Computed values

At the DFT-r2SCAN level, WC-type MoN (P-6m2) shows a cell volume per atom of 10.1 A^3/atom. Experiment gives MoN (P63mc) a volume of 10.01 Å³/atom (diffraction).

At the DFT-r2SCAN level, Nb3PN (Cmcm) shows a cell volume per atom of 13.8 A^3/atom.

At the DFT-r2SCAN level, the iron cobalt silicide Fe₂CoSi (P4/nmm) shows a cell volume per atom of 10.9 A^3/atom.

According to DFT-r2SCAN, intermetallic ScInSn (Cmcm) has a cell volume per atom of 23.2 A^3/atom.

At the HSE06+D3 level, Bi(TeO3)I (P21/c) shows a cell volume per atom of 20.1 A^3/atom. In experiments on Bi(TeO3)I (P4/nmm), the volume is 19.68 Å³/atom (293 K, diffraction).

At the DFT-r2SCAN level, Co5B16 (Pmma) shows a cell volume per atom of 7.2 A^3/atom.

At the DFT-r2SCAN level, SnV₇₂Ge₂₃N₂₄ (Fmm2) shows a cell volume per atom of 11.8 A^3/atom.

At the DFT-r2SCAN level, intermetallic MgPd (P4/mmm) (no spin) shows a cell volume per atom of 15.7 A^3/atom. As measured, MgPd (Pm-3m) has a volume of 15.19 Å³/atom (diffraction).

According to DFT-HSE06, tetragonal zircon BiVO4 (I41/amd) has a cell volume per atom of 14.3 A^3/atom. When it is measured, the volume is 14.63 Å³/atom (diffraction).

According to DFT-r2SCAN, the strontium copper phosphide SrCu₅P₃ (Cmcm) has a cell volume per atom of 15.1 A^3/atom.

According to r²SCAN+rVV10, intermetallic SrCu₂Ga (R3̄m) has a cell volume per atom of 20.4 A^3/atom. Experimentally, SrCu2Ga (R-3m) has a volume of 20.96 Å³/atom (diffraction).

According to HSE06+D3, the strontium yttrium scandium telluride SrYScTe₄ (P2/m) has a cell volume per atom of 32.3 A^3/atom.

According to DFT-PBEsol, La6As5Se (C2/m) has a cell volume per atom of 28.3 A^3/atom.

According to DFT-HSE06, BiCrO3 (Pnma) has a cell volume per atom of 11.5 A^3/atom. As measured, BiCrO3 (C2/c) has a volume of 11.78 Å³/atom (7 K, diffraction).

According to DFT-r2SCAN, intermetallic LiCoGa₅ (P4/mbm) has a cell volume per atom of 14.7 A^3/atom.

According to DFT-r2SCAN, Ti₃SbH (Pm3̄m) (no spin) has a cell volume per atom of 14.2 A^3/atom.